Simulation summary

- GdAgPb6 (Fm-3m): r2SCAN largest atom-resolved magnetic moment 7.24 μB, magnetisation μ0M 0.00 T, abs(P(EF)) 0.0 %, energy by which FM order is favored over the best competing order -47 meV per magnetic atom
- Cs2MnF5 (Cmc21): PBE+U enthalpy of formation -2.98 eV/atom
- Pr2(CN2)3 (C2/m): r2SCAN (remark: 4f moments left out) magnetic moment 0.00 μ_B/atom
- Sr2CrO3 (Imm2): r2SCAN+U density 5.12 g/cm3
- CsCl-type PdCu: r2SCAN center of gravity of the occupied Cu d-projected DOS -1.95 eV
- Ag2CuO4 (P4/m): r2SCAN density 5.57 g/cm3, energy relative to competing phases 112 meV atom⁻¹, atomisation energy per atom 3.23 eV/atom, density of states at the Fermi level 0.43 per eV per atom
- Mo5B3 (I4/mcm): PBE enthalpy of formation -0.36 eV/atom
- dithallium triselenide (Cmc21), ISPIN = 1: r2SCAN+rVV10 volume 29.0 A^3/atom
- Rb2LiMoCl6 (R3): r2SCAN enthalpy of formation -1.84 eV/atom
- LiBC3 (Cm): r2SCAN density 2.08 g/cm3, energy relative to competing phases 76 meV atom⁻¹, atomisation energy per atom 6.31 eV/atom, density of states at the Fermi level 0.02 per eV per atom
- Ni4BP (P21/m): r2SCAN volume 9.7 A^3/atom
- Mg3Zr2N4 (R-3m): r2SCAN density 4.08 g/cm3, energy relative to competing phases 272 meV atom⁻¹, atomisation energy per atom 5.12 eV/atom, density of states at the Fermi level 0.23 per eV per atom
- sodium hexafluoronickelate(III) (P21/c): r2SCAN+U volume 11.9 A^3/atom; vs expt.: volume 12.11 Å³/atom (diffraction)
- NaSbTe2 (Fdd2): r2SCAN volume 32.9 A^3/atom
- VClF3 (Aea2): r2SCAN+rVV10 magnetic moment 0.00 μ_B/atom
- Ti2VC3 (P-3m1): r2SCAN enthalpy of formation -0.84 eV/atom
- BNT (R-3): r2SCAN magnetic moment 0.00 μ_B/atom
- Cs2C7N10 (P1): r2SCAN+rVV10 density 2.82 g/cm3, atomisation energy per atom 5.56 eV/atom
- SrAlO(BO3) (Pnma): r2SCAN enthalpy of formation -3.10 eV/atom
- Cu(NH3)2Br (C2/c): r2SCAN+rVV10 volume 10.9 A^3/atom; vs expt.: volume 11.30 Å³/atom (100 K, diffraction)
- CsBaBiO4 (I4mm): r2SCANh enthalpy of formation -1.75 eV/atom
- WZn3 (Pm-3m): r2SCAN magnetic moment 0.00 μ_B/atom
- CrNi3B4 (Cmc21): r2SCAN magnetic moment 0.22 μ_B/atom
- NaPd4P2 (P42/mnm): r2SCAN+rVV10 enthalpy of formation -0.53 eV/atom